DFT results

WC run on MgZn4O5 [I-4m2], +2% biaxial strain in the (110) plane finished: calculated smallest direct gap = 1.053 eV [observed: Zn0.8Mg0.2O (alloy, Fm-3m): smallest direct gap 4.73 eV (film, abstract says band gap)]